Calculations on ZrSc2N3 [Immm] with LAK (remark: doubtful: it includes the strain energy of another functional's geometry) yield a formation energy of -2.05 eV/atom.

With DFT (LDA), we obtain for AgNi4Sb [C2/m] a formation energy of 0.09 eV/atom.

With DFT-HSE06, we obtain for VTaNb [P3m1] (remark: doubtful: it includes the strain energy of another functional's geometry) a formation energy of 0.08 eV/atom.

Calculations on barium silicide (BaSi2) [P63/mmc] with AM05 (remark: doubtful: it includes the strain energy of another functional's geometry) yield a formation energy of -0.46 eV/atom. In the lab, BaSi2 (Pnma) shows a formation enthalpy of -140 kJ/mol (powder, Knudsen effusion vapour pressures).

With vdW-DF-cx, we obtain for TaLaBa2O6 [C2/m] (remark: doubtful: it includes the strain energy of another functional's geometry) a formation energy of -3.47 eV/atom.

With rev-vdW-DF2, we obtain for Zr3S2Se2Te2 [P3m1] a formation energy of -1.39 eV/atom.

With DFT-HSE06, we obtain for In5P2As3 [I-4m2] a formation energy of -0.35 eV/atom.

Calculations on NiCu2Si [I-4m2] with DFT-PBEsol yield a formation energy of -0.24 eV/atom.

With PET-OMat-S (machine-learned potential), we obtain for GaNi6Ta [P-6m2] a formation energy of -0.30 eV/atom.

With PET-OMat-S (machine-learned potential), we obtain for AlScN2 [Pmmn] a formation energy of -1.54 eV/atom.

With DFT (LDA), we obtain for AsSbOS2 [P4/nmm] (remark: doubtful: it includes the strain energy of another functional's geometry) a formation energy of -0.51 eV/atom.

With DFT-PBEsol, we obtain for Cd2Ru [I4/mcm] a formation energy of 0.30 eV/atom.

With DFT (LDA), we obtain for Hf2MnRh [P4/mmm] a formation energy of -0.66 eV/atom.

With DFT-PBEsol, we obtain for Fe2CaBa3O9 [P-3m1] (remark: not the ground state) a formation energy of -2.22 eV/atom.

With PET-OMAD-S+D3(BJ) (machine-learned potential), we obtain for InSb3STe3Se2 [Cm] a formation energy of -0.26 eV/atom.

Calculations on Ta6C5 [C2/m] with r2SCAN+SOC yield a formation energy of -0.76 eV/atom.